Simulation summary

HSE06 predicts that La2OCl3 [C2/m] has a calculated band gap of 1.76 eV. HSE06 predicts that Cs2SeBr2Cl4 [I4/mmm] has a calculated band gap of 2.72 eV. HSE06 predicts that RhSi3P2 [P1] has a calculated band gap of 0.98 eV. HSE06 gives Ca2MgMnSe4 [P2/m] a calculated band gap of 2.86 eV. HSE06 predicts that RbAm2Cl8 [C2/m] has a calculated band gap of 0.00 eV. r2SCAN+rVV10 predicts that FrHo5S8 [C2/m] (remark: 4f levels left out) has a calculated band gap of 2.46 eV. HSE06 predicts that PtC10N2H10Cl4 [C2/m] has a calculated band gap of 2.01 eV. HSE06 gives Ca2Mn(BO3)2 [P-1] a calculated band gap of 4.65 eV. In the lab, MoTe2 (2H, P63/mmc) shows a band gap of 0.88 eV (300 K, infrared measurement at ambient conditions). HSE06 predicts that MoTe2 [P-6m2] has a calculated band gap of 1.27 eV. r2SCAN+rVV10 predicts that W3MoSe4S4 [P3m1] has a calculated band gap of 0.87 eV. As measured, Na2Ca2(CO3)3 (Amm2) has an optical gap of 6.05 eV (powder, UV cutoff edge in diffuse reflectance). HSE06 gives Na2Ca2(CO3)3 [Amm2] a calculated band gap of 6.66 eV. HSE06 gives Ni5Pd7 [C2/m] a calculated band gap of 0.00 eV. HSE06 gives NaInAl2Br8 [P-3m1] a calculated band gap of 4.25 eV. HSE06 gives BiB4O6(OH)3 [P-1] a calculated band gap of 5.77 eV. HSE06 gives Sr3CaU2N6 [C2/m] a calculated band gap of 1.92 eV. HSE06 predicts that CmClF2 [Cmcm] has a calculated band gap of 6.36 eV. HSE06 predicts that CuNiMnSe4 [Imma] has a calculated band gap of 0.00 eV. HSE06 predicts that CeHoZn2As2O2 [P4mm] (remark: 4f levels left out) has a calculated band gap of 1.58 eV. HSE06 predicts that RbPdPaS3 [Cmcm] has a calculated band gap of 1.59 eV. r2SCAN predicts that Li4Pd3PtO8 [C2/m] has a calculated band gap of 1.25 eV. r2SCAN gives Sc2NiCu6 [C2/m] a calculated band gap of 0.00 eV. r2SCAN gives Ir2TaAl [I4/mmm] a calculated band gap of 0.00 eV. HSE06 predicts that PbMn(SO4)2 [P4_32_12] has a calculated band gap of 5.65 eV. HSE06 predicts that Nd3TiSb5 [P6_3/mcm] (remark: 4f levels left out) has a calculated band gap of 0.00 eV. HSE06 predicts that wolframite InTaO4 [P2/c] has a calculated band gap of 5.32 eV. HSE06 gives Ba6Zn7F26 [C2/m] a calculated band gap of 6.98 eV. r2SCAN predicts that CaAu8Sn3 [R3m] has a calculated band gap of 0.00 eV. r2SCAN predicts that BiAl2BO6 [C2/c] has a calculated band gap of 3.91 eV. r2SCAN+rVV10 predicts that Cs3Sr2Br7 [I4/mmm] has a calculated band gap of 4.84 eV. HSE06 predicts that Na2Sm2PaS6 [C2/m] (remark: 4f levels left out) has a calculated band gap of 1.77 eV. r2SCAN predicts that Y2RhGe2 [C2/m] has a calculated band gap of 0.00 eV. HSE06 gives Rb3CuMg2Br9 [C2/m] a calculated band gap of 1.24 eV.